Computed values

formula & space group & system & functional & remark & result & experimental value \\
\hline
Bi1 Sb1 Se1 Te2 & - & isolated sheet, +2% biaxial strain in its plane & rSCAN & doubtful & conduction band minimum below the vacuum level 4.90 eV & - \\
hexagonal lutetium & P63/mmc & - & GGA-PBEsol & - & wavenumber of the lowest-lying optical phonon at the Brillouin zone centre (negative if imaginary) 73.12 cm-1 & - \\
tetragonal Co1 Cu1 Ti2 & P4/mmm & +2.25% shear strain between [100] and [001] & BLYP & - & computed E_gap 0.00 eV & - \\
L12 Pt3Ag & Pm-3m & - & GGA-PBEsol & - & average volume per atom 15.3 Å³ per atom & volume = 14.83 Å³/atom (diffraction) \\
tetragonal ordered Sc0.5In0.25Al0.25N & P4/mmm & -1.5% uniaxial strain along [001] & HSE & - & computed E_gap 2.00 eV & - \\
germanium telluride & - & isolated sheet & GLLB-SC & - & m_h* (harmonic average over directions) 0.238 m_e & - \\
PtNi3GeSi & P3m1 & - & PET-OMat-S (machine-learned potential) & - & average volume per atom 12.3 Å³ per atom & - \\
monoclinic ordered Al0.5Sc0.5N & C2/m & - & GGA-PBE & - & average volume per atom 10.1 Å³ per atom & - \\
tetragonal magnesium titanate & I4/mcm & - & DFT-LDA & doubtful & m_h* (harmonic average over directions) 0.621 m_e & - \\
CdZnSSe & P3m1 & +1.5% biaxial strain in the (0001) plane & r²SCAN & - & effective mass of electrons 0.14 m_e & - \\
orthorhombic C1 N2 Ta3 & Amm2 & - & MS2 & doubtful: the average over energy may be far from the value at the Fermi level itself, and can even change the other way & density of states N(E) averaged over approximately E_F ± 0.2 eV 0.219 states/eV per atom & - \\
rutile (titanium dioxide) & - & - & GFN1-xTB (tight binding) & - & structural energy difference relative to the Pbca form 3.97 meV atom⁻¹ & - \\
trigonal Ge1 Pb1 Si1 & P3m1 & - & MACE-MPA-0 (machine-learned potential) & - & average volume per atom 28.0 Å³ per atom & - \\
CsCl-type ScRu & - & +3% uniaxial strain along [110] & r²SCAN & - & average volume per atom 16.4 Å³ per atom & unstrained ScRu (Pm-3m): volume = 16.43 Å³/atom (diffraction) \\
Mo2Se3Te & - & sheet & GGA-PBEsol & doubtful & ionization energy 5.39 eV & - \\
orthorhombic ordered Mg0.25Zn0.75O & Pmm2 & -2% biaxial strain in the (001) plane & GGA-PBEsol & - & maximum first-shell O–neighbour separation r_max 1.976 Å; strain component in the direction normal to (001) 3.006 % & - \\
TiCrCN & R3m & on the lattice of TiMoCN & r2SCAN+rVV10 & - & density of states N(E) averaged over approximately E_F ± 0.2 eV 0.319 states/eV per atom; average electron speed at the Fermi level 3.510 10⁵ m/s; near-E_F spin polarization 46.57 %; maximum local spin moment 2.705 μB & - \\
monoclinic ordered Ba0.5Sr0.5TiO3 & Pm & - & HSE & - & computed E_gap 3.41 eV & Ba0.5Sr0.5TiO3 (alloy, Pm-3m): optical gap = 3.05 eV (film, spin-coated at 5500 rpm on Si(100), annealed 850 C, reflectance Tauc plot) \\
karrooite (magnesium dititanate) & - & +1.5% biaxial strain in the (001) plane & vdW-DF2 & - & computed E_gap 2.68 eV & unstrained MgTi2O5 (Cmcm): band gap = 3.6 eV (298 K) \\
orthorhombic RbH2PO4 & Fdd2 & - & PBE+D3(BJ) & doubtful: it includes the strain energy of another functional's geometry & ΔE_f -1.91 eV atom⁻¹ & RbH2PO4 (I-42d): formation enthalpy = -1569.7 kJ/mol (298 K) \\
monoclinic Hf1 S4 Sn1 & P2/m & +3% biaxial strain in the (100) plane & r2SCAN+rVV10 & without LO-TO splitting & maximum zone-center phonon frequency (no LO-TO splitting) 320 cm-1 & - \\
tetragonal Ca1 Hf2 O6 Pb1 & P4/mmm & - & GGA-PBEsol & - & average volume per atom 13.6 Å³ per atom & - \\
CdMnO2 & C2/m & +0.8% uniaxial strain along [100] & PBE+U & doubtful & net magnetic moment μ 0.00 μB/atom & - \\
BaCaMn2O6 & P-6m2 & - & GGA-PBE & not the ground state; doubtful: the gap is so narrow that the bands may be inverted & m_h* (harmonic average over directions) 2.813 m_e & - \\